Simulation summary

In2AlAs2Sb (11-20) in P3m1, slab thickness = 8.7 Å by HSE06 → ionization potential 5.34 eV
K2PdBr4 in P4/mmm by PET-OMat-S (machine-learned potential) → energy of formation -1.31 eV per atom [experimental value: formation enthalpy -938.1 kJ/mol (298.15 K, National Bureau of Standards selected thermochemical value)]
Ni3Te2 (010) in P21/m, slab thickness = 5.6 Å by SevenNet-l3i5 (machine-learned potential) → surface energy 0.52 J/m²
Pb2Sn4Se3Te3 in P2/m, neutral antisite Se on the Pb sublattice (next to 4 Se and 2 Te), 24-atom cell, chemical potentials of the pure elements by revPBE (remark: doubtful: it includes the strain energy of another functional's geometry) → defect formation energy 1.81 eV